First-principles data

Q: What does HSE06 give for cubic Al2 Co1 Fe1 (Fm3̄m, cubic) (P = 10 GPa)?
A: The volume is 11 Å3/atom.

Q: What does WC give for tetragonal ordered AlSb₀.₅As₀.₅ (P4/mmm, tetragonal) (+2.4% strain applied along the [110] axis)?
A: The volume is 21 Å3/atom.

Task: estimate the HISS result for monoclinic Al1 Ca1 Ni3 Zn1 (P2/m, monoclinic) (-0.5% strain applied along the [100] axis).
Answer: volume 15 Å3/atom

Task: estimate the GFN1-xTB (tight binding) result for tetragonal ordered PbSe₀.₂₅Te₀.₇₅ (P4/mmm, tetragonal).
Answer: volume 29 Å3/atom

Q: What does MACE-MPA-0 (machine-learned potential) give for SrLaZn3In (P3m1)?
A: The volume is 26 Å3/atom.

Task: estimate the HISS result for monoclinic Ga1 Pt2 Sr2 (C2/m, monoclinic).
Answer: volume 24 Å3/atom

Task: estimate the PBEsol result for rhombohedral ordered In₀.₅Al₀.₅Sb (R3m, rhombohedral).
Answer: volume 32 Å3/atom

Task: estimate the MACE-MPA-0 (machine-learned potential) result for rhombohedral C2 Zr3 (R3̄m, rhombohedral).
Answer: volume 16 Å3/atom

Task: estimate the r²SCAN result for cubic C1 Sc3 Zn1 (Pm3̄m, cubic).
Answer: volume 18 Å3/atom

Task: estimate the PET-MAD-S 1.6 (machine-learned potential) result for CuPS3 (P42/mnm) (+2.4% uniaxial strain along [001]).
Answer: volume 21 Å3/atom

Q: What does HSE06 give for monoclinic Pb4 Se1 Sn1 Te4 (C2/m, monoclinic) (+2% strain applied along the [001] axis)?
A: The volume is 33 Å3/atom.

Task: estimate the r²SCAN result for rhombohedral Al5 As4 Bi3 In2 (R3m, rhombohedral) (+0.8% strain applied along the [11̄00] axis).
Answer: volume 28 Å3/atom

When LiZnN (F-43m) is measured, the volume is 9.67 Å³/atom (diffraction).
Task: estimate the PBEsol+D3 result for half-Heusler LiZnN.
Answer: volume 9 Å3/atom

Task: estimate the r²SCAN+SOC result for monoclinic Al1 Ir1 Li2 O4 (P2/m, monoclinic) ((100) biaxial strain, ε = -2%).
Answer: volume 9 Å3/atom

Q: What does mBEEF give for BaTe3 (C2/m)?
A: The volume is 39 Å3/atom.

When As1 Rh1 Ti1 (Pnma) is measured, the volume is 14.88 Å³/atom (diffraction).
Q: What does LDA give for cubic As1 Rh1 Ti1 (F4̄3m, cubic)?
A: The volume is 16 Å3/atom.

Experiment gives Br1 O1 V1 (Pmmn) a volume of 17.92 Å³/atom (diffraction).
Task: estimate the r²SCAN+D3(BJ)-ATM result for orthorhombic Br1 O1 V1 (Pmmn, orthorhombic).
Answer: volume 18 Å3/atom

Task: estimate the PET-MAD-S 1.6 (machine-learned potential) result for monoclinic Be2 Cd1 S2 Se2 Zn1 (C2, monoclinic).
Answer: volume 20 Å3/atom

Q: What does PBEsol give for triclinic Al2 O3 S5 W2 (P1, triclinic)?
A: The volume is 15 Å3/atom.

Task: estimate the rev-vdW-DF2 result for tetragonal Hg1 Mg1 Te4 Zn2 (I4̄, tetragonal).
Answer: volume 32 Å3/atom

Task: estimate the HSE06 result for monoclinic Hf1 Pt1 S8 Sn2 (C2/m, monoclinic) ((100) biaxial strain, ε = -1.5%).
Answer: volume 22 Å3/atom

Task: estimate the HSE06 result for trigonal Ge2 Sn1 Ta1 (P3m1, trigonal).
Answer: volume 24 Å3/atom

Task: estimate the PET-OMat-S (machine-learned potential) result for orthorhombic C1 Cr1 N2 Nb2 (Immm, orthorhombic) ((010) biaxial strain, ε = -3%).
Answer: volume 10 Å3/atom

Q: What does SevenNet-l3i5 (machine-learned potential) give for CoAl2 (Fm-3m)?
A: The volume is 15 Å3/atom.

Q: What does PBEsol give for rhombohedral Hf2 In1 N1 (R3̄m, rhombohedral)?
A: The volume is 16 Å3/atom.

Task: estimate the rev-vdW-DF2 result for tetragonal Ca1 Ir2 Zr2 (I4/mmm, tetragonal) ((001) biaxial strain, ε = -3%).
Answer: volume 22 Å3/atom

Task: estimate the PET-OMat-S (machine-learned potential) result for inverse Heusler Fe₂CoSi ((001) biaxial strain, ε = -0.75%).
Answer: volume 11 Å3/atom

Q: What does r²SCAN give for elpasolite Cs2NaLuBr6 (Fm-3m)?
A: The volume is 36 Å3/atom.

Task: estimate the HISS result for tetragonal Cu4 Si1 (I4/m, tetragonal) (+1.5% strain applied along the [001] axis).
Answer: volume 12 Å3/atom

Experiment gives Li3P (P63/mmc) at ambient pressure a volume of 14.63 Å³/atom (167 K, diffraction).
Q: What does MACE-MPA-0 (machine-learned potential) give for hexagonal Li₃P (P6₃/mmc, hexagonal) (P = 6 GPa)?
A: The volume is 13 Å3/atom.

Q: What does HISS give for tetragonal Ag1 Pt2 (I4/mmm, tetragonal)?
A: The volume is 16 Å3/atom.

Task: estimate the r²SCAN+rVV10 result for rhombohedral Ba1 Ga1 Ni1 Zn1 (R3m, rhombohedral).
Answer: volume 22 Å3/atom